crystal; space group; system; theory; remark; volume per atom [Å3/atom]; experiment
SbSeCl; P3m1; -; DFT-LDA; -; 26; -
hexagonal Mg2Mo3O8; P63mc; -; r²SCAN; doubtful: the cells may differ in a second way, such as a distortion that only some of them made, so their differences needn't come from the stated change; 11; volume = 10.93 Å³/atom (293 K, diffraction)
trigonal AgBPt2; P-3m1; -; SevenNet-0 (machine-learned potential); -; 15; -
tetragonal Nb2Pd; P4/nmm; -; r²SCAN; -; 17; -
tetragonal Al4AsP2Sb; P-42m; -; r²SCAN; -; 23; -
Ag2CdGeSe3Te; Cm; +1.6% biaxial strain in the (010) plane; PET-OMat-S (machine-learned potential); -; 29; -
RhCu2Al4; Cmmm; -; GGA-PBEsol; -; 14; -
Ga3AlPAs3; P3m1; +1% biaxial strain in the (0001) plane; GGA-PBEsol; -; 22; -
monoclinic BrClH2Li4O2; Pm; -; GGA-PBEsol; -; 12; -
tetragonal Hf2O8SiTi; I-4m2; -; DFT-LDA; -; 11; -
triclinic AgOTe; P1; -; PET-OMAD-S (machine-learned potential); -; 19; -
Cs4Cu3Ag; Pmm2; -; PET-OMAD-S (machine-learned potential); doubtful: it relaxed to a cell whose proportions differ from the given one's by over 8%; 37; -
CsCl-type cobalt monosilicide; Pm-3m; (001) in-plane biaxial strain of -0.75%; PET-OMat-S (machine-learned potential); -; 11; -
cubic AgCuRhTa; F-43m; -; GGA-PBEsol; -; 15; -
tetragonal AlGaN2; P4/mmm; [100] axis strained uniaxially by -3%; GGA-PBEsol; -; 9; -
rhombohedral Cu3S2; R32; -; GGA-PBEsol; -; 15; -